Calculated properties

Within r²SCAN, Ca3In2Si3O12 garnet is found to have a volume per atom of 11.7 Å³/atom. Experiment gives Ca3In2Si3O12 (Ia-3d) a volume of 11.74 Å³/atom (diffraction).
the lithium magnesium silicide Li2MgSi [No. 186] was studied in r²SCAN, where its volume per atom equals 17.1 Å³/atom.
Within r²SCAN, K4MnO4I [No. 156] is found to have a volume per atom of 23.0 Å³/atom.
Within r2SCAN+rVV10, the cesium gold telluride CsAuTe2 [No. 127] is found to have a volume per atom of 37.6 Å³/atom.
the Re-Fe-Co compound ReFe4Co [No. 143] was studied in r²SCAN, where its volume per atom equals 12.1 Å³/atom.
the cesium iron fluoride CsFe2F5 [No. 139] was studied in r2SCAN+U, where its volume per atom equals 19.4 Å³/atom.
T′-Nd2CuO4 [I4/mmm] was studied in PBE, where its volume per atom equals 14.0 Å³/atom. Measurements on it find a volume of 13.45 Å³/atom (20 K, diffraction).
Na4EuSi2Te6 [C2/m] was studied in PBE, where its volume per atom equals 32.0 Å³/atom.
the Mg-Ag-Ga compound MgAg5Ga3 [No. 167] was studied in PBE, where its volume per atom equals 17.9 Å³/atom.
Within r²SCAN, double perovskite Ca2CrWO6 is found to have a volume per atom of 11.3 Å³/atom.
Ba3SiO5 (tribarium silicate) [No. 140] was studied in PBE, where its volume per atom equals 17.1 Å³/atom. In the lab, it shows a volume of 16.62 Å³/atom (diffraction).
the potassium gold sulfide KAu3S2 [No. 164] was studied in HSEsol, where its volume per atom equals 26.9 Å³/atom.
LuHfO2N [P21/m] was studied in HSE06, where its volume per atom equals 12.7 Å³/atom.
Within r2SCAN+rVV10, Tb2O2S (terbium oxysulfide) [No. 164] is found to have a volume per atom of 16.5 Å³/atom.
KOH·2H2O [No. 26] was studied in r2SCAN+rVV10, where its volume per atom equals 9.3 Å³/atom.
the calcium nickel silicide CaNiSi5 [No. 99] was studied in r²SCAN, where its volume per atom equals 16.3 Å³/atom.